Simulation summary

[DFT (r2SCAN)] IrNiCuAl₃ [Cmcm]: atomic volume = 13.1 Å^3/atom
[DFT-PBEsol] Ba₂ZrTiO₆ [P4/mmm], -1.6% [110] uniaxial strain: atomic volume = 13.5 Å^3/atom
[DFT-PBEsol] GaAlSe₃ [Cm]: atomic volume = 22.0 Å^3/atom
[PW91] rutile SnO₂ [P4₂/mnm]: atomic volume = 12.6 Å^3/atom; vs measured: volume = 11.92 Å³/atom (diffraction)
[DFT-PBEsol] Hf4TaC5 [R-3m], +1% biaxial strain in the (10-10) plane: atomic volume = 12.1 Å^3/atom
[DFT (r2SCAN)] CdPbSeTe [Pmm2]: atomic volume = 37.4 Å^3/atom
[DFT-PBEsol] CaZn₂AsBi [P3m1]: atomic volume = 23.4 Å^3/atom
[PBE+D3(BJ)] CrBr₂ [P3̄m1]: atomic volume = 24.7 Å^3/atom
[PET-OMAD-S (machine-learned potential)] ZrTiO₄ [I4̄m2], +1.2% [110] uniaxial strain: atomic volume = 12.8 Å^3/atom
[DFT-PBE] Mg₂ZnSTe₂ [P3m1]: atomic volume = 29.2 Å^3/atom
[DFT-PBEsol] Si2CGe [Cm]: atomic volume = 15.0 Å^3/atom
[DFT (LDA)] L12 NbRu3 [Pm-3m], at 7.5 GPa: atomic volume = 13.8 Å^3/atom
[DFT-PBE] Cs₃NbAl₂C₃ [P6̄2m]: atomic volume = 22.9 Å^3/atom
[DFT-PBE] RuNiSi₄ [R3̄m]: atomic volume = 14.3 Å^3/atom
[SevenNet-0 (machine-learned potential)] hexagonal Gd₂O₃, -3% [11̄00] uniaxial strain: atomic volume = 14.4 Å^3/atom; vs measured: unstrained Gd2O3 (Ia-3): volume = 15.70 Å³/atom (diffraction)
[DFT (r2SCAN)] SnGeSi2O8 [P3m1]: atomic volume = 20.3 Å^3/atom
[MACE-MPA-0+D3(BJ) (machine-learned potential)] Na₂Li₂TeSe₃ [P3m1]: atomic volume = 22.6 Å^3/atom
[PBE+U] KMnTiO₄ [Pmc2₁]: atomic volume = 12.7 Å^3/atom
[MACE-MPA-0 (machine-learned potential)] TiPd₂Cd [P4/mmm]: atomic volume = 17.0 Å^3/atom
[PET-OMat-S (machine-learned potential)] FePtNi₂ [Pmma]: atomic volume = 12.4 Å^3/atom
[DFT-PBE] InGaAl₂Sb₄ [P4̄m2]: atomic volume = 31.6 Å^3/atom
[DFT-PBEsol] NiCuAl₂ [P4/mmm]: atomic volume = 12.3 Å^3/atom
[PET-OMat-S+D3(BJ) (machine-learned potential)] Mg₂Br₃I [P3m1]: atomic volume = 28.1 Å^3/atom
[rev-vdW-DF2] HfSSe [P3m1]: atomic volume = 23.6 Å^3/atom
[SevenNet-0 (machine-learned potential)] BaGd [Pm3̄m], (001)-plane biaxial strain: -1%: atomic volume = 46.8 Å^3/atom
[DFT-PBE] HfTaSi [Amm2], +3% [010] uniaxial strain: atomic volume = 17.7 Å^3/atom
[DFT-PBE] LiSrLaHf₃O₉ [P3m1]: atomic volume = 14.1 Å^3/atom
[GFN1-xTB (tight binding)] V₂CN [P4/mmm]: atomic volume = 8.5 Å^3/atom
[DFT (LDA)] CaHfNi₂C₂ [P4̄m2]: atomic volume = 13.6 Å^3/atom
[Stillinger-Weber (force field)] Hg₂ZnSe₃ [I4̄m2]: atomic volume = 26.2 Å^3/atom
[DFT-PBE] zhangpeishanite (BaFCl): atomic volume = 24.2 Å^3/atom; vs measured: volume = 23.56 Å³/atom (diffraction)
[DFT-PBE] Y₂FeAlO₆ [Fm3̄m], under 20 GPa: atomic volume = 9.5 Å^3/atom